{"formula": "ordered MoSe1.25S0.75", "sg": "P1", "case": "neutral selenium-on-sulfur antisite (site 1 of 3), 24-atom cell, from the pure elements", "xc": "rVV10", "remark": "doubtful: it includes the strain energy of another functional's geometry", "formation energy [eV]": 0.6}
{"formula": "ordered Mg0.5Zn0.5Se", "sg": "P63mc", "xc": "DFT-PBE", "lattice constant a [Å]": 4.148, "lattice constant c [Å]": 13.56}
{"formula": "3R-MoSe2", "sg": "R3m", "case": "sheet, 2 layers", "xc": "PBE+D3(BJ)", "remark": "doubtful", "electron affinity [eV]": 4.0}
{"formula": "InB3P2Sb2(11-20) slab", "sg": "R3m", "case": "7.4 Å film", "xc": "HSE03", "calculated smallest direct gap [eV]": 1.321}
{"formula": "wurtzite CdTe(11-20) slab", "sg": "P63mc", "case": "9.2 Å film", "xc": "HSE06@PBE", "ionization potential [eV]": 5.8, "experimental value": "CdTe (F-43m): ionisation energy 5.8 eV"}
{"formula": "RhPd2", "case": "slab model of the (0001) surface, about 14 Å thick ({111} on the underlying cubic axes), with Pt for the outermost Pd", "xc": "DFT-PBE", "mean distance to the nearest neighbour [Å]": 2.737, "height between the outermost atoms [Å]": 11.22, "distance from a replaced site to the nearest atom of the rest of the film [Å]": 2.759}
{"formula": "ZrCl3", "sg": "P63/mcm", "case": "chlorine-site phosphorus, 1 in 18", "xc": "DFT (LDA)", "remark": "doubtful", "density of states within about 0.4 eV of the Fermi level [states/eV per atom]": 0.130}
{"formula": "ordered Mg0.75Zn0.25O", "sg": "R-3m", "case": "neutral magnesium vacancy (site 2 of 2), 32-atom cell, from the pure elements", "xc": "DFT-PBEsol", "formation energy [eV]": 8.3}
{"formula": "PtSTe", "sg": "P-3m1", "xc": "DFT (LDA)", "calculated band gap [eV]": 0.0}
{"formula": "TiMoN", "sg": "I-4m2", "case": "(100) surface, 4.2 Å film", "xc": "optB88-vdW", "work function [eV]": 3.8}
{"formula": "WSSe", "sg": "R3m", "case": "nanosheet, 1 layer", "xc": "DFT-PBE", "remark": "doubtful", "electron affinity [eV]": 3.9}
{"formula": "R8 Sn(11-20) slab", "sg": "R-3", "case": "7.0 Å film, hydrogen-capped", "xc": "DFT-r2SCAN", "calculated band gap [eV]": 1.0, "experimental value": "bulk Sn (Fd-3m): band gap 0 eV (at an unstated temperature)"}
{"formula": "MgCuAs(001) slab", "sg": "P4/nmm", "case": "12.5 Å film", "xc": "DFT-PBE", "remark": "doubtful: it includes the strain energy of another functional's geometry", "surface energy [J/m²]": 0.5}
{"formula": "NbAs2(110) slab", "sg": "C2/m", "case": "9.3 Å film", "xc": "DFT (LDA)", "mean distance to the nearest neighbour [Å]": 2.571, "distance between the film's outermost nuclei [Å]": 8.342, "shortest distance between two atoms [Å]": 2.421}
{"formula": "TaVN2(11-20) slab", "sg": "P-6m2", "case": "8.5 Å film", "xc": "MACE-MPA-0 (machine-learned potential)", "surface energy [J/m²]": 2.0}
{"formula": "B6P5As", "sg": "Cm", "xc": "WC", "calculated widest gap near the Fermi level [eV]": 1.081, "calculated gap between filled and empty levels [eV]": 1.081}
{"formula": "MoGe(001) slab", "sg": "P213", "case": "7.4 Å film", "xc": "DFT-PBEsol", "work function [eV]": 4.3}
{"formula": "Ti2WN3", "sg": "C2/m", "xc": "DFT-PBE", "calculated band gap [eV]": 0.0}
{"formula": "PbSnI6", "sg": "R3", "case": "nanosheet, 2 layers", "xc": "rev-vdW-DF2", "ionization potential [eV]": 6.2}
{"formula": "hexagonal Laves phase ZrAl2", "xc": "DFT-r2SCAN", "density of states within about 0.4 eV of the Fermi level [states/eV per atom]": 0.341}
{"formula": "Co2AlFe", "sg": "P4/mmm", "xc": "DFT-PBEsol", "net magnetic moment [μB per atom]": 1.2, "experimental value": "Co2AlFe (Fm-3m): saturation moment per atom 1.317 μB"}
{"formula": "Y2TaNbO8", "sg": "P2", "xc": "DFT-PBEsol", "shear modulus (Hill average) [GPa]": 72.54, "Young's modulus (Hill average) [GPa]": 189.0, "Poisson's ratio (Hill average)": 0.303}
{"formula": "BaSi2", "sg": "P6/mmm", "case": "(11-20) surface, 6.2 Å film", "xc": "DFT-PBEsol", "density of states within about 0.2 eV of the Fermi level [states/eV per atom]": 0.471}
{"formula": "M-carbon (C)", "sg": "C2/m", "xc": "DFT-PBEsol", "volume [Å³ per atom]": 6, "experimental value": "C (Fd-3m): volume 5.67 Å³/atom (323 K, diffraction)"}